Calculated properties

formula, symmetry, case, experiment, theory, result
In2ScSn, P4/mmm, (111) slab, -, DFT-r2SCAN, r2SCAN energy change on adsorption of CO2 without dissociation -0.26 eV
NiGa2O4, Imma, -, "NiGa2O4 (alloy, Fd-3m): band gap 3.8 eV (film, spectroscopic ellipsometry)", DFT-HSE06, calculated bandgap 3.12 eV
CaCl4Mn, I4_1/a, -, -, r2SCAN+U+rVV10, mean atomic volume 23.9 Å³/atom
BaNaO3Tl, Cmcm, -, -, DFT-r2SCAN, magnetic moment per atom 0.00 μ_B/atom
As4GeTe7, P-3m1, -, -, DFT-HSE06, calculated bandgap 0.41 eV
AgHfRbTe3, P2_1/m, -, -, DFT-r2SCAN, bulk modulus B0 23 GPa
anti-K2NiF4-type OP2Sr4, -, -, -, DD-r2SCANH with spin-orbit coupling, calculated bandgap 2.31 eV
HfPtZn, Pnma, -, -, DFT-PBEsol, E_f -0.77 eV/atom
BHfRh3, Pm-3m, (100) slab, -, DFT-r2SCAN, surface energy γ 2.24 J m⁻²
Ca8F48Pt7V, R-3, -, -, r2SCAN0, E_f -2.81 eV/atom
BiSc2Se, P-6m2, -, -, r2SCAN+rVV10, magnetic moment per atom 0.00 μ_B/atom
cubic perovskite cesium cadmium bromide, -, (211) slab, -, r2SCAN+rVV10, CO adsorption energy with the functional used in this calculation -0.216 eV
iron monoboride (FeB), Cmcm, -, "FeB (orthorhombic, Pnma): formation enthalpy -72.8 kJ/mol, or -0.377 eV/atom (298 K)", DFT-r2SCAN, E_f -0.27 eV/atom
PbTi4, I4/m, -, -, DFT-r2SCAN, mean atomic volume 18.4 Å³/atom
Cu3Pt4, R3, -, -, r2SCAN+rVV10, E_f -0.13 eV/atom
CaLaPd, Cmcm, -, -, r2SCAN+rVV10, crystallographic density Dx 5.07 g/cm^3; E_hull (compound itself excluded from the hull) 20 meV/atom; atomisation energy per atom 4.16 eV/atom; DOS at the Fermi level 0.84 per eV per atom
SnGe7Te8, R3m, -, -, HSE06 with spin-orbit coupling, HSE06+SOC band gap 0.50 eV; VB-edge spin splitting Δv from HSE06 14 meV; linear spin-splitting coefficient at the valence band maximum (HSE06) 0.71 eV Å; Rashba contribution to the spin texture at the valence band edge (HSE06) 100 %; HSE06 VB-edge uniaxial spin fraction 50 %; overall single-axis fraction of the VBM spin texture (HSE06) 50 %
LaS3Sb, Pnma, -, -, DFT-r2SCAN, magnetic moment per atom 0.00 μ_B/atom
zinc blende gallium phosphide, F-43m, -, "smallest direct gap 2.78 eV (zincblende, 300 K, at zone centre)", DFT-HSE06, calculated direct gap Eg^dir 2.87 eV
calcium magnesium orthosilicate olivine, -, -, -, DFT-HSE06, calculated direct gap Eg^dir 6.58 eV
hexagonal yttrium indium oxide, P6_3cm, -, -, "r2SCAN+rVV10, without spin-orbit coupling, over all directions", CBM effective mass 0.41 m0
BeF4LiNa, Pnma, -, -, DFT-HSE06, calculated bandgap 9.97 eV
HfMoSi, Pnma, (001) surface, -, DFT-r2SCAN, surface energy γ 2.59 J m⁻²
low-pressure magnesium boron nitride, -, zinc interstitial defect, -, DFT-r2SCAN, relaxation volume Ω_rel of an interstitial zinc atom 15.7 Å³; difference in total cell magnetic moment (with minus without one interstitial Zn atom) 0.00 μ_B
Bi2Si3O9, P63/m, -, -, "an optimally tuned hybrid (PBE-based, with a spin-orbit correction)", calculated lowest direct band gap minus fundamental band gap from the optimally tuned hybrid 0.00 eV
HfPd5, C2/m, (100) slab, -, r2SCAN+rVV10, surface energy γ 1.91 J m⁻²
PdTi3Zn2, P4mm, -, -, DFT-PBEsol, crystallographic density Dx 6.98 g/cm^3; E_hull (compound itself excluded from the hull) 14 meV/atom; DOS at the Fermi level 0.73 per eV per atom
NaSbTe2, R-3m, -, -, r2SCAN+rVV10, mean atomic volume 31.1 Å³/atom
Ti3Sn2O10, P42/mnm, -, -, G0W0@r2SCAN, calculated difference between the direct and fundamental G0W0 band gaps without excitonic effects 0.00 eV
cubic magnesium silicide, -, nitrogen interstitial defect, -, "the study of a defect (r2SCAN, against HSE06's band edges)", E_f(defect) at EF = (EV + EC)/2 for the most favorable chemical potentials 2.24 eV; interstitial E_f at EF = Eg/2 (elemental chemical potential) -0.19 eV
BiCdRb, P4/nmm, -, -, r2SCAN+rVV10, magnetic moment per atom 0.00 μ_B/atom
La3Pt4Zn7, C2/m, (112) slab, -, DFT-r2SCAN, surface energy γ 0.98 J m⁻²